calcite-type NiCO3: theory against experiment

### Lattice constant c
| source | value | notes |
|---|---|---|
| expt. | 14.723 Å | calcite type, 299 K, X-ray diffraction |
| expt. | 14.729 Å | calcite structure, powder, 300 K, energy-dispersive XRD |
| RPBE | 15.25 Å | calculated |
| HSE06 hybrid DFT | 14.8 Å | calculated |
| B3LYP | 14.97 Å | calculated |
| BLYP | 15.14 Å | calculated |
| LAK | 14.85 Å | calculated |
| DFT (PBE) | 14.88 Å | calculated |
| DFT (PBEsol) | 14.48 Å | calculated |
| r2SCAN0 | 14.66 Å | calculated |
| r2SCANh | 14.66 Å | calculated |
| r2SCAN meta-GGA | 14.62 Å | calculated |
| revPBE | 15.15 Å | calculated |
| PBE0 | 14.79 Å | calculated |
| optB88-vdW | 14.65 Å | calculated |
| DFT-LDA | 14.17 Å | calculated |

### Formation energy
| source | value | notes |
|---|---|---|
| expt. | -694.5 kJ/mol, or -1.44 eV/atom | formation enthalpy, 298.15 K |
| expt. | -682.2 kJ/mol, or -1.414 eV/atom | formation enthalpy, 298 K |
| r2SCANh | -1.555 eV/atom | calculated |
| optB86b-vdW | -1.222 eV/atom | calculated |
| LAK | -1.555 eV/atom | calculated |
| DFT (PBEsol) | -1.162 eV/atom | calculated |
| revPBE | -0.981 eV/atom | calculated |
| vdW-DF-cx | -1.172 eV/atom | calculated |
| rev-vdW-DF2 | -1.209 eV/atom | calculated |
| DFT-LDA | -1.35 eV/atom | calculated |
| r2SCAN+D4 | -1.442 eV/atom | calculated |
| DFT (PBE) | -1.104 eV/atom | calculated |
| PBE0 | -1.534 eV/atom | calculated |
| HSEsol | -1.57 eV/atom | calculated |
| r2SCAN meta-GGA | -1.409 eV/atom | calculated |
| optB88-vdW | -1.274 eV/atom | calculated |

### Density
| source | value | notes |
|---|---|---|
| expt. | 4.3886 g/cm³ | calcite type, 299 K, X-ray |
| expt. | 4.388 g/cm³ | gaspeite |
| expt. | 4.39 g/cm³ | 298 K |
| expt. | 4.4 g/cm³ | - |
| DFT (PBEsol) | 4.508 g/cm³ | calculated |
| DFT (PBE) | 4.27 g/cm³ | calculated |
| B3LYP | 4.25 g/cm³ | calculated |
| r2SCAN meta-GGA | 4.42 g/cm³ | calculated |
| r2SCAN+rVV10 | 4.48 g/cm³ | calculated |
| r2SCAN+U | 4.38 g/cm³ | calculated |

### Bulk modulus
| source | value | notes |
|---|---|---|
| expt. | 131 GPa | calcite structure, powder, 300 K, high-pressure energy-dispersive XRD |
| r2SCAN+U | 146 GPa | calculated |
| r2SCAN meta-GGA | 147 GPa | calculated |

### Volume
| source | value | notes |
|---|---|---|
| expt. | 9.05 Å³/atom | diffraction |
| expt. | 8.98 Å³/atom | diffraction |
| AM05 | 8.83 Å³/atom | calculated |
| SevenNet-l3i5 (machine-learned potential) | 9.345 Å³/atom | calculated |
| PBEsol, at 300 K with vibrations, on the crystal relaxed again in that | 8.87 Å³/atom | calculated |
| DFT-LDA | 8.35 Å³/atom | calculated |
| r2SCAN meta-GGA | 8.918 Å³/atom | calculated |
| PBE0 | 9.02 Å³/atom | calculated |
| vdW-DF3-opt2 | 8.91 Å³/atom | calculated |
| PET-OMATPES (a learned potential that was trained on r2SCAN), at its own relaxed structure and not DFT's | 8.88 Å³/atom | calculated |
| optB88-vdW | 9.04 Å³/atom | calculated |
| r2SCAN+D4 | 8.84 Å³/atom | calculated |
| DFT (PBEsol) | 8.746 Å³/atom | calculated |
| revTPSS | 8.97 Å³/atom | calculated |
| DFT (PBE) | 9.23 Å³/atom | calculated |
| HSE06 hybrid DFT | 9.04 Å³/atom | calculated |

### Néel temperature
| source | value | notes |
|---|---|---|
| expt. | 25 K | - |
| r2SCAN+U | 17 K | calculated |
| r2SCAN+U fit to orders, Monte Carlo | 17 K | calculated |